DFT results

Al3Pu(BO3)4 (space group C2) by hybrid DFT (HSE06) -> calculated Eg^dir 3.72 eV
K2SrPaTe4 (space group P2/m) by hybrid DFT (HSE06) -> calculated Eg^dir 1.91 eV
ZnAg4F6 (space group P4/mnc) by hybrid DFT (HSE06) -> calculated Eg^dir 2.52 eV, calculated Eg (with SOC) 2.45 eV
Ti5Sr5O13 (space group P-1) by hybrid DFT (HSE06) -> calculated Eg^dir 0.90 eV
MnFe2I6Br2 (space group P-3) by hybrid DFT (HSE06) -> calculated Eg^dir 2.13 eV, calculated Eg (with SOC) 1.65 eV
Ga2SrB2O7 (space group Cmcm) by hybrid DFT (HSE06) -> calculated Eg^dir 6.11 eV, calculated Eg (with SOC) 6.02 eV
CsNaZrS3 (space group Cmcm) by hybrid DFT (HSE06) -> calculated Eg^dir 2.80 eV, calculated Eg (with SOC) 2.72 eV
MgTiO4B (space group Pmc21) by hybrid DFT (HSE06) -> calculated Eg^dir 2.92 eV
MoVCr2O6 (space group R3) by hybrid DFT (HSE06) -> calculated Eg^dir 2.36 eV
Bi2LaO4Cl (space group P4/mmm) by DFT (r2SCAN) -> calculated Eg^dir 2.09 eV, calculated Eg (with SOC) 1.50 eV [measured: Bi2LaO4Cl (P21/c): band gap = 2.79 eV (powder, optical absorption edge)]
CeLa3K3S8 (space group R-3m) by hybrid DFT (HSE06) -> calculated Eg^dir 2.74 eV, calculated Eg (with SOC) 2.60 eV
NaRbSiF6 (space group P312) by DFT (r2SCAN) -> calculated Eg^dir 7.74 eV
CuCm4O7 (space group C2/m) by hybrid DFT (HSE06) -> calculated Eg^dir 3.23 eV, calculated Eg (with SOC) 2.89 eV
Cr4InAgS8 thiospinel by hybrid DFT (HSE06) -> calculated Eg^dir 1.36 eV
NbNaRbCl6 (space group P-31c) by r2SCAN+rVV10 -> calculated Eg^dir 0.44 eV
Hg3K2Te2 (space group C2/m) by hybrid DFT (HSE06) -> calculated Eg^dir 0.54 eV, calculated Eg (with SOC) 0.34 eV, calculated minimum direct band gap with spin-orbit coupling 0.34 eV
IrBiS (space group P21/c) by DFT (r2SCAN) -> calculated Eg^dir 0.65 eV, calculated Eg (with SOC) 0.16 eV
Hf2ON2 (space group P1) by hybrid DFT (HSE06) -> calculated Eg^dir 2.35 eV, calculated Eg (with SOC) 2.04 eV, calculated minimum direct band gap with spin-orbit coupling 2.34 eV
ZnCa2N2 (space group I4/mmm) by hybrid DFT (HSE06) -> calculated Eg^dir 1.97 eV, calculated Eg (with SOC) 1.64 eV [measured: smallest direct gap = 1.9 eV (crystalline ZnCa2N2, powder), band gap = 1.6 eV (crystalline ZnCa2N2, powder)]
V3O4F2 (space group P-1) by hybrid DFT (HSE06) -> calculated Eg^dir 1.82 eV
MgCaTl2Br6 (space group R-3) by hybrid DFT (HSE06) -> calculated Eg^dir 4.73 eV, calculated Eg (with SOC) 4.39 eV, calculated minimum direct band gap with spin-orbit coupling 4.43 eV
CrInTl2Cl6 (space group R-3) by hybrid DFT (HSE06) -> calculated Eg^dir 2.37 eV, calculated Eg (with SOC) 2.36 eV
Sr2TeS (space group P63/mmc) by r2SCAN+rVV10 -> calculated Eg^dir 2.60 eV, calculated Eg (with SOC) 1.71 eV
LaGeTeO6 (space group P312) by hybrid DFT (HSE06) -> calculated Eg^dir 3.66 eV
Fr2AgCmCl6 (space group Fm-3m) by r2SCAN+rVV10 -> calculated Eg^dir 3.41 eV, calculated Eg (with SOC) 2.97 eV
VInK2F6 (space group P-1) by hybrid DFT (HSE06) -> calculated Eg^dir 3.54 eV
PaNiCeS4 (space group P-1) by hybrid DFT (HSE06) -> calculated Eg^dir 0.46 eV
VMnKBr6 (space group C2/c) by hybrid DFT (HSE06) -> calculated Eg^dir 2.34 eV
CrCuKCl6 (space group C2) by hybrid DFT (HSE06) -> calculated Eg^dir 2.86 eV
CeSrKCl6 (space group P-31c) by hybrid DFT (HSE06) -> calculated Eg^dir 4.87 eV
Ca2BN2Br (space group R-3m) by hybrid DFT (HSE06) -> calculated Eg^dir 4.50 eV, calculated Eg (with SOC) 4.17 eV
BiLiO2 (space group Ibam) by hybrid DFT (HSE06) -> calculated Eg^dir 3.17 eV, calculated Eg (with SOC) 2.98 eV, calculated minimum direct band gap with spin-orbit coupling 3.01 eV